Calculated properties

1. CoPt (space group Pmma): hybrid DFT (HSE06) net moment 1.30 μB per atom [experiment: CoPt (P4/mmm): saturation moment per atom = 1.2 μB (magnetization)]
2. Ge₅SiSn₂ (space group No. 156): DFT (r2SCAN) energy of formation 0.08 eV per atom
3. Sn5STe4 (space group C2/m): SevenNet-l3i5 (machine-learned potential) bulk modulus 41 GPa
4. half-Heusler MgPtSb, (110) biaxial strain, ε = +1%: DFT-PBEsol lowest optical phonon at the zone centre (negative if imaginary) 131.4 cm⁻¹